Crystal  Space group  Case  Theory  Remark  Result  experiment
orthorhombic TiSi<sub>2</sub>O<sub>6</sub>  C222, No. 21  (100) in-plane biaxial strain of -1.2%  LDA  -  calculated smallest direct gap 4.422 eV  -
cubic potassium hexachlorotungstate(IV) (K<sub>2</sub>WCl<sub>6</sub>)  Fm-3m, No. 225  (001) in-plane biaxial strain of +1%  rev-vdW-DF2  -  calculated energy band gap 0.0 eV  -
tetragonal Y<sub>2</sub>BiO<sub>2</sub>  I4/mmm, No. 139  (001) in-plane biaxial strain of +0.75%  PBE  -  strain energy E<sub>s</sub> 1.156 meV/atom; mean biaxial stress (tension positive) 1.311 GPa  -
orthorhombic FeMnPdNi  Pmmm, No. 47  +2% [010] uniaxial strain  PBE  -  magnetic moment 1.9 μB/atom  -
Mg5ZnO6  C2/m  +4.5% shear strain between [001] and [010]  PBEsol+U  -  conduction-band effective mass 0.33 m_e  -
cubic LiIn  Pm-3m, No. 221  -  PBEsol  -  mean Fermi speed 12.23 10⁵ m/s  -
rhombohedral InAlPSb  R3m, No. 160  +2% [11-20] uniaxial strain  MACE-MPA-0+D3(BJ) (machine-learned potential)  without LO-TO splitting  maximum zone-center phonon frequency (no LO-TO splitting) 425 1/cm  -
monoclinic Bi<sub>2</sub>CoNiO<sub>6</sub>  C2/c, No. 15  -  PBE+U  -  max. atomic spin moment m<sub>s</sub> 1.750 Bohr magnetons  -
hexagonal MnCoGe  P6<sub>3</sub>/mmc, No. 194  (0001) in-plane biaxial strain of -2%  PBEsol  -  mean density of states in a window of roughly ±0.2 eV centred on E<sub>F</sub> 0.825 states/eV per atom; spin polarization around the Fermi energy -14.66 %; max. atomic spin moment m<sub>s</sub> 2.375 Bohr magnetons; strain energy E<sub>s</sub> 15.18 meV/atom; mean biaxial stress (tension positive) -10.45 GPa  MnCoGe (hexagonal Ni2In-type, P63/mmc): ordered moment = 2.4 μB (for Mn, NMR)
MnP-type chromium phosphide  -  -  PBEsol  -  cell volume per atom 12 Å3/atom  volume = 12.47 Å³/atom (diffraction)
monoclinic Ta<sub>3</sub>Nb<sub>4</sub>VN<sub>8</sub>  Cm, No. 8  under biaxial strain of +2.4% in the (001) plane, other dimensions fixed  PBEsol  -  calculated energy band gap 0.0 eV  -
rhombohedral InBAsP  R3m, No. 160  -  PET-MAD-S 1.6 (machine-learned potential)  -  bulk modulus 75 GPa  -